Calculated properties

HSE12 gives ScO2 (space group C2/m) (-1.2% biaxial strain in the (001) plane) a theoretical band gap of 5.74 eV.
MS0 gives orthorhombic Mo₃VSe₈ (space group Imm2, orthorhombic) (remark: doubtful: it includes the strain energy of another functional's geometry) an energy of formation of -0.63 eV per atom.
r2SCAN+rVV10 predicts that hexagonal VPt₃ (space group P6₃/mmc, hexagonal) has a volume of 14.7 Å³ per atom. When VPt3 (Pm-3m) is measured, the volume is 14.49 Å³/atom (diffraction).
DFT (r2SCAN) predicts that monoclinic TaVSi₃C₅ (space group Cm, monoclinic) has a volume of 11.3 Å³ per atom.